Calculated properties

TiHf2SSe5 [P3m1] by LDA+SOC → density of states N(E) averaged over approximately EF ± 0.2 eV 0.159 states/eV per atom
Nb2NiO6 [Cmmm] by r2SCAN (remark: not the ground state) → magnetic moment per atom 0.22 Bohr magnetons per atom
Cu5Co2Al [C2/m] by EAM (force field) → V/N 12.2 Å³ per atom
CuIr3N [Pm-3m] by LDA → B0 310 GPa
Nb2PtTe6 [C2/m] by PET-OMat-S (machine-learned potential) (remark: doubtful: it includes the strain energy of another functional's geometry) → E_form -0.42 eV/atom
WNb2TaTe8 [P-6m2] by r2SCAN+rVV10 → calculated bandgap energy 0.00 eV
ZnRuMn2C [P4/mmm] by LDA (remark: not the ground state) → V/N 11.1 Å³ per atom
thoreaulite (SnTa2O6), -4.5% equibiaxial strain in (010), other strain components zero by HSE06 → ⟨dNN⟩ 1.911 Å, shortest center-to-vertex distance in the O coordination polyhedron 1.850 Å, longest center-to-vertex distance in the O coordination polyhedron 2.108 Å
FeNaCs2I6 [P-3m1] by LDA → max. atomic spin moment ms 3.409 Bohr magnetons, density of states N(E) averaged over approximately EF ± 0.2 eV 0.845 states/eV per atom, spin polarisation of the electronic states near the Fermi level -41.94 %
Hg4Cd2Se3Te3 [P3m1] by PBEsol → E_form -0.26 eV/atom
α-Ti [P63/mmc] by SCAN → density of states N(E) averaged over approximately EF ± 0.2 eV 0.964 states/eV per atom, average vF 2.868 10⁵ m/s
ordered Si1.5Ge0.5C3 [Cm], -1.2% [100] uniaxial strain by SevenNet-0 (machine-learned potential) → V/N 9.6 Å³ per atom
Li2MgSiS4 [I-42m] by PBEsol → directionally averaged hole effective mass (harmonic mean) 1.423 m0, modulus of rigidity (Hill average) 18.57 GPa, aggregate Young's modulus Y (VRH) 49.09 GPa, C11 68.14 GPa, C12 45.26 GPa
Ir3NbV2 [P4/mmm] by PBEsol → calculated bandgap energy 0.00 eV
MoV2O8 [C2] by r2SCAN → V/N 12.9 Å³ per atom [experimental value: MoV2O8 (Cmm2): volume = 13.18 Å³/atom (diffraction)]
ordered LaNiSn0.5Si0.5As [P4mm], (001) plane strained biaxially by +1% by rev-vdW-DF2 → calculated bandgap energy 0.00 eV
Fe2USi2 [I4/mmm], (001) plane strained biaxially by +2.25% by PBEsol+SOC → magnetic moment per atom 0.06 Bohr magnetons per atom
Sn2In2Au5 [P-3m1], at a pressure of 2 GPa by HSE06 → calculated bandgap energy 0.00 eV
RhHfLiGe [F-43m] by r2SCAN → average electron effective mass 0.59 m0
InAlMgS2Te2 [C2], fixed CdAlInS2Te2 cell by r2SCAN → average electron effective mass 0.27 m0
PbTl2BeTe4 [Fmm2] by LDA → density of states N(E) averaged over approximately EF ± 0.4 eV 0.418 states/eV per atom
ordered ScW0.5Mo0.5 [P4mm] by PBEsol+DMFT → maximum PM-phase persistent d-shell moment 0.072 Bohr magnetons, maximum instantaneous local moment of a d shell 1.730 Bohr magnetons, ratio of the quasiparticle effective mass to the band mass 1.023
C4H3BrN2 [P2_1/c], at a pressure of 3 GPa by HSE06+D3(BJ) → frequency of the lowest Γ-point optical mode (negative values denote imaginary frequencies) 32.29 1/cm
PbZn3S3Te [R3m] by r2SCAN → E_form -0.69 eV/atom
MgZnSiAl2 [I4mm], +2% uniaxial strain along [110] by HSE06 → density of states N(E) averaged over approximately EF ± 0.2 eV 0.274 states/eV per atom
Cu3Mo4 [Fmmm], +2.4% [001] uniaxial strain by PBEsol → density of states N(E) averaged over approximately EF ± 0.2 eV 0.632 states/eV per atom, strain energy per atom 3.338 meV atom⁻¹, uniaxial stress σ (positive in tension) 3.061 GPa
Pt2VMoSe8 [P2/m] by HSE06 (remark: doubtful: it includes the strain energy of another functional's geometry) → E_form -0.50 eV/atom
NiInLi2F8 [Cmmm], at a pressure of 9 GPa by TASK → max. atomic spin moment ms 2.215 Bohr magnetons
PtMnLaGe2 [I-4m2], -3% equibiaxial strain in (001), other strain components zero by PBEsol (remark: doubtful) → strain energy per atom 28.01 meV atom⁻¹
Ag5LaS4 [C2/m] by r2SCAN → length of lattice vector a 8.166 Å, lattice parameter b 14.09 Å, cell parameter along the c axis 4.259 Å, volumetric mass density 6.034 g cm⁻³, ⟨dNN⟩ 2.548 Å, conventional unit cell angle β 115.1 °
TaTcIrAl [P4/nmm] by HSE06 (remark: doubtful) → density of states N(E) averaged over approximately EF ± 0.4 eV 0.189 states/eV per atom
Y3Co7Pt2 [R-3m] by PBEsol → density of states N(E) averaged over approximately EF ± 0.4 eV 1.209 states/eV per atom, spin polarisation of the electronic states near the Fermi level -53.94 %, modulus of rigidity (Hill average) 48.16 GPa, aggregate Young's modulus Y (VRH) 131.0 GPa, C11 235.7 GPa, C12 134.4 GPa